Simulation summary

hexagonal-diamond germanium (P6₃/mmc)
functional: revPBE
shear modulus (Hill average): 41.20 GPa
Young's modulus (Hill average): 101.2 GPa
elastic constant C11: 125.5 GPa
elastic constant C12: 40.37 GPa
elastic constant C13: 22.39 GPa
elastic constant C33: 136.4 GPa
measured: Ge (Fd-3m): shear modulus = 56.4 GPa (treated as isotropic solid), Young's modulus = 128 GPa

Fe2Co2PtNi (Amm2), +2.4% biaxial strain in the (010) plane, other dimensions held
functional: PET-OMat-S (machine-learned potential)
energy relative to the unstrained cell: 15.64 meV/atom
mean in-plane stress, positive in tension: 8.306 GPa

rock-salt cesium fluoride (Fm3̄m)
functional: PW91
shear modulus (Hill average): 11.45 GPa
Young's modulus (Hill average): 29.81 GPa
elastic constant C11: 45.26 GPa
elastic constant C12: 14.92 GPa
elastic constant C44: 9.47 GPa
measured: shear modulus = 9.61 GPa (NaCl structure, polycrystal, 298 K, Voigt-Reuss-Hill average of single-crystal constants, from single-crystal elastic constants), Young's modulus = 25.41 GPa (NaCl structure, polycrystal, 298 K, Voigt-Reuss-Hill average of single-crystal constants, from single-crystal elastic constants), C11 = 44.06 GPa (NaCl structure), C12 = 13.8 GPa (NaCl structure, single crystal, 298 K, adiabatic, ultrasonic), C44 = 7.03 GPa (NaCl structure, single crystal, 298 K, adiabatic, ultrasonic)

hafnium diselenide (HfSe₂), 2D form, strained +2% along both in-plane axes
functional: PBE+SOC
ionization energy: 5.4 eV

BePbS₂ (P6̄m2)
functional: rev-vdW-DF2
mean electron effective mass: 0.77 m_e

Mo4S7Se (Cm), -0.8% biaxial strain in the (100) plane
functional: GFN1-xTB (tight binding)
remark: doubtful: it relaxed to a cell whose proportions differ from the given one's by over 8%
volume: 18 Å³/atom

As₂BaNiPd (I4̄m2), +1% biaxial strain parallel to (110)
functional: DFT (PBEsol)
lattice constant a: 4.267 Å
lattice constant c: 11.35 Å
density: 7.271 g/cm³
mean distance to the nearest neighbour: 2.634 Å
shortest distance from As to its first shell of neighbours: 2.438 Å
longest distance from As to its first shell of neighbours: 2.438 Å

Be₅Pd (F4̄3m), +1% biaxial strain parallel to (110)
functional: DFT-LDA
density of states within about 0.2 eV of the Fermi level: 0.150 states/eV per atom

In6As5Sb (Pm)
functional: r2SCAN meta-GGA
remark: doubtful: the k-mesh, or the interpolation on it, may be too coarse
mean distance to the nearest neighbour: 2.656 Å
shortest distance from In to its first shell of neighbours: 2.626 Å
longest distance from In to its first shell of neighbours: 2.806 Å

ScAlN2 (R-3m)
functional: PW91
lowest optical phonon at the zone centre (negative if imaginary): 204.0 cm⁻¹

hcp iron, at 6 GPa
functional: WC
density of states within about 0.2 eV of the Fermi level: 1.150 states/eV per atom
mean Fermi velocity: 3.790 10⁵ m/s

LaRu2Ge2 (I4/mmm), +1% biaxial strain in the (110) plane
functional: MACE-MPA-0 (machine-learned potential)
energy relative to the unstrained cell: 2.865 meV/atom
mean in-plane stress, positive in tension: 2.337 GPa

xenotime yttrium phosphate
functional: DFT (PBEsol)
remark: doubtful: it includes the strain energy of another functional's geometry
formation energy: -3.1 eV/atom

Cd₄HfO₈Sn (P2/m), at 5 GPa
functional: DFT (PBE)
remark: doubtful
hole mass (harmonic mean over directions): 1.499 m_e

lithium nickel oxide (LiNiO₂) (C2/m)
functional: DFT (PBEsol)
remark: doubtful
density of states within about 0.2 eV of the Fermi level: 0.235 states/eV per atom
spin polarisation near the Fermi level: 98.70 %

griceite (lithium fluoride), at 10 GPa
functional: DFT (PBEsol)
theoretical smallest direct gap: 10.22 eV
measured: LiF (Fm-3m) at ambient pressure: band gap = 14.2 eV

GeSiO4 (F-43m)
functional: SevenNet-0 (machine-learned potential)
formation energy: -2.2 eV/atom

CO₄Si (Cmmm), at 3 GPa
functional: HSE06@PBE
theoretical smallest direct gap: 4.317 eV

Fe₇Ni (C2/m)
functional: PET-OMat-S (machine-learned potential)
remark: without LO-TO splitting
highest zone-center phonon frequency: 304 cm-1

Ba3AlAs3 (Cmce)
functional: HSE06@PBE
theoretical smallest direct gap: 1.307 eV

Zr4Al2CN (P-3m1)
functional: DFT (PBEsol)
theoretical band gap: 0.0 eV

Ga₆InSb₇ (R3m), -1% [112̄0] uniaxial strain
functional: DFT (PBE)
energy relative to the unstrained cell: 0.656 meV/atom
uniaxial stress, positive in tension: -0.665 GPa

HfVSe2Te2, sheet
functional: DFT (PBEsol)
mean distance to the nearest neighbour: 2.601 Å
height between the outermost atoms: 3.414 Å
lattice constant a: 3.624 Å
lattice constant b: 6.244 Å
mean distance from the V site to its 6 nearest neighbours: 2.627 Å

AsBiFeS (P4/nmm)
functional: r2SCAN meta-GGA
density of states within about 0.2 eV of the Fermi level: 0.412 states/eV per atom
spin polarisation near the Fermi level: 9.61 %
largest spin moment on one atom: 2.592 μB